DFT results

## LiAgGe (P63/mmc)
PBEsol results
remark: without LO-TO splitting
highest-frequency Γ mode without LO–TO splitting: 360 cm-1

## wurtzite ZnS, +2.25% biaxial strain in the (0001) plane, other dimensions held
PBEsol results
remark: without LO-TO splitting
highest-frequency Γ mode without LO–TO splitting: 323 cm-1
lab value: unstrained ZnS (F-43m): highest zone-centre phonon 277 cm⁻¹ (Raman scattering at room temperature)

## tungsten molybdenum nitride (WMoN) (No. 160), on the lattice of TaMoN
PET-OMat-S (machine-learned potential) results
remark: without LO-TO splitting
highest-frequency Γ mode without LO–TO splitting: 526 cm-1

## rock-salt TiN (Fm-3m), -1.2% uniaxial strain along [110]
PBE results
remark: without LO-TO splitting
highest-frequency Γ mode without LO–TO splitting: 522 cm-1

## Au-Cu-In compound AuCuIn (No. 216)
PBEsol results
remark: without LO-TO splitting
highest-frequency Γ mode without LO–TO splitting: 159 cm-1

## white tin (Sn)
WC results
remark: without LO-TO splitting
highest-frequency Γ mode without LO–TO splitting: 137 cm-1
lab value: highest zone-centre phonon 125.1 cm⁻¹ (beta-Sn, body-centred tetragonal, 300 K, Raman scattering)

## Mg-Au-Sn compound MgAuSn (No. 186)
SevenNet-0 (machine-learned potential) results
remark: without LO-TO splitting
highest-frequency Γ mode without LO–TO splitting: 192 cm-1

## EuGe2-type SrGe2
LDA results
remark: without LO-TO splitting
highest-frequency Γ mode without LO–TO splitting: 229 cm-1

## NbVC (P3m1)
PET-OMat-S (machine-learned potential) results
remark: without LO-TO splitting
highest-frequency Γ mode without LO–TO splitting: 614 cm-1

## niobium carbide (NbC2) (No. 191)
PBEsol results
remark: without LO-TO splitting
highest-frequency Γ mode without LO–TO splitting: 472 cm-1

## hcp Mg, +1.5% biaxial strain in the (10-10) plane
EAM (force field) results
remark: without LO-TO splitting
highest-frequency Γ mode without LO–TO splitting: 230 cm-1
lab value: unstrained Mg (hcp, P63/mmc): highest zone-centre phonon 7.23 THz (290 K, Γ3+ mode, from force-constant fit to measured phonon data)

## hcp Cd
PBEsol results
remark: without LO-TO splitting
highest-frequency Γ mode without LO–TO splitting: 118 cm-1

## rock-salt YS (Fm-3m)
PBEsol results
remark: without LO-TO splitting
highest-frequency Γ mode without LO–TO splitting: 299 cm-1

## Co-Cu-Al compound CoCuAl3 (No. 156)
PET-OMat-S (machine-learned potential) results
remark: without LO-TO splitting
highest-frequency Γ mode without LO–TO splitting: 369 cm-1

## titanium molybdenum nitride (TiMoN2) (No. 187)
PET-OMat-S (machine-learned potential) results
remark: without LO-TO splitting
highest-frequency Γ mode without LO–TO splitting: 623 cm-1

## layered CoLiO2, at 3 GPa
PBEsol results
remark: without LO-TO splitting
highest-frequency Γ mode without LO–TO splitting: 595 cm-1
lab value: CoLiO2 (rhombohedral layered, R-3m) at ambient pressure: highest zone-centre phonon 595 cm⁻¹ (Raman spectroscopy)

## rock-salt BaS
PBEsol results
remark: without LO-TO splitting
highest-frequency Γ mode without LO–TO splitting: 147 cm-1
lab value: highest zone-centre phonon 150 cm⁻¹ (infrared reflection TO mode)

## Y-Ga compound YGa2 (No. 191)
PET-OMAD-S (machine-learned potential) results
remark: without LO-TO splitting
highest-frequency Γ mode without LO–TO splitting: 275 cm-1

## Al3PN2 (No. 119)
PET-OMAD-S (machine-learned potential) results
remark: without LO-TO splitting
highest-frequency Γ mode without LO–TO splitting: 635 cm-1

## MgZnSe2 (R-3m)
PBE results
remark: without LO-TO splitting
highest-frequency Γ mode without LO–TO splitting: 261 cm-1

## alpha-B (No. 166), at 7.5 GPa
PBEsol results
remark: without LO-TO splitting
highest-frequency Γ mode without LO–TO splitting: 1226 cm-1

## NbVCN (No. 156)
PBEsol results
remark: without LO-TO splitting
highest-frequency Γ mode without LO–TO splitting: 738 cm-1

## rock-salt NaCl, +0.8% uniaxial strain along [110]
PBEsol results
remark: without LO-TO splitting
highest-frequency Γ mode without LO–TO splitting: 173 cm-1
lab value: NaCl (Fm-3m): highest zone-centre phonon 164 cm⁻¹ (film, far-infrared transmission)

## Cs2TeI6 (No. 225), at 2 GPa
PBEsol results
remark: without LO-TO splitting
highest-frequency Γ mode without LO–TO splitting: 175 cm-1